orthorhombic BN (No. 71) by r2SCAN, of the electrons alone → birefringence δ 0.265, index of refraction (n) 2.083 [experimental value: BN (hexagonal layered (hBN), P63/mmc): size of the birefringence = 0.9 (single crystal, at 250 nm, optically negative, imaging spectroscopic ellipsometry); BN (zincblende, F-43m): refractive index = 2.117 (nominally at 540-590 nm)]
monoclinic Si2OBr2 (No. 12) by r2SCAN+D4 → V/N 26.9 A^3/atom
tetragonal PdRb2O2 (No. 139) by DFT-r2SCAN → V/N 23.8 A^3/atom
Ca2BCF3 (Pcca) by an independent-particle absorption spectrum (r2SCAN+rVV10, shifted to HSE06's gap) → 589 nm birefringence 0.112, refractive index at a wavelength of 589 nm 1.50, calculated absorption onset relative to the band gap 0.07 eV
hexagonal NiY2As2 (No. 194) by r2SCAN+rVV10 → D_calc 6.28 g cm⁻³, energy relative to competing phases 34 meV atom⁻¹, cohesive energy 5.37 eV atom⁻¹, density of states at the Fermi energy 0.24 per eV per atom
trigonal ScCuS2 (No. 156) by a calculation of effective masses (r2SCAN on HSE06's structure, without spin-orbit coupling) → hole effective mass in the lightest direction 0.78 m_0, hole effective mass in the heaviest direction 1.20 m_0, energy separation to the next band at the valence band maximum 0.00 eV, smallest vertical gap to the next band up among states near the conduction band edge 1.44 eV, minimum splitting between the top two valence bands near the VBM 0.00 eV
Y2ZnSe4 (Fd-3m) by DFT-HSE06 → calculated smallest direct band-gap energy Eg,dir 1.06 eV
cubic RuNbAs (No. 216) by DFT-r2SCAN → D_calc 8.54 g cm⁻³, energy relative to competing phases -74 meV atom⁻¹, cohesive energy 5.80 eV atom⁻¹